DFT results

With HSE03, we obtain for MgZnBi4O12 in Pm (+1.6% biaxial strain in the (001) plane) a calculated band gap of 0.78 eV.
Calculations on LaHf2Zr in Pmm2 with PBE yield a calculated band gap of 0.00 eV.
Experimentally, NaCl (Fm-3m) has a band gap of 8.97 eV. With GW (G₀W₀@PBE), we obtain for halite (table salt) a calculated band gap of 8.16 eV.
With HSE06@PBE, we obtain for ilmenite-type ZnGeO3 in R-3 (+1% biaxial strain in the (10-10) plane, other dimensions held) a calculated band gap of 3.69 eV.
With PBEsol, we obtain for MgCd2Se3 in Cmc21 (on the lattice of MgCd2S3) a calculated band gap of 1.52 eV.
Calculations on Li2BiNbO6 in R-3, #148 (at 4 gigapascals) with PBEsol yield a calculated band gap of 1.40 eV.
With PBE, we obtain for Pb6S3Se2Te in P4/mmm, #123 a calculated band gap of 0.38 eV.
Calculations on Ga5Al3N8 in Cm (+2.4% biaxial strain in the (001) plane, other dimensions held) with HSE06@PBE yield a calculated band gap of 3.37 eV.
In the lab, GeO2 (rutile, P42/mnm) shows an optical gap of 5.35 eV (direct-allowed transition). Calculations on β-quartz germanium oxide with HSE06 yield a calculated band gap of 5.15 eV.
With PBEsol, we obtain for In3Al3N5P in P3m1, #156 (+0.75% isotropic strain within the (0001) plane) a calculated band gap of 0.00 eV.
With BLYP+D3, we obtain for Na2CuP in Cmcm, #63 (uniaxial strain ∥ [100]: +1.2%) a calculated band gap of 0.72 eV.
Calculations on PbSiS4 in P-4m2 (on the lattice of GeSiS4) with GW (G₀W₀@PBE) yield a calculated band gap of 0.91 eV.
With RPBE, we obtain for Co2Cu in I4/mmm a calculated band gap of 0.00 eV.
When unstrained AlSb (zincblende, F-43m) is measured, the band gap is 1.6 eV (0 K). Calculations on wurtzite aluminium antimonide (strained +3% in shear between [11-20] and [0001]) with HSE06@PBE yield a calculated band gap of 1.47 eV.
Measurements on Cd0.5Zn0.5S0.5Se0.5 (wurtzite, P63mc) find a band gap of 2.45 eV (film, 300 K, optical transmission). Calculations on CdZnSSe in Pmm2, #25 (at 1 gigapascals) with GW (G₀W₀@PBE) yield a calculated band gap of 1.87 eV.
With WC, we obtain for NaAlTe2 in I4/mcm, #140 (-1.5% isotropic strain within the (001) plane) a calculated band gap of 1.19 eV.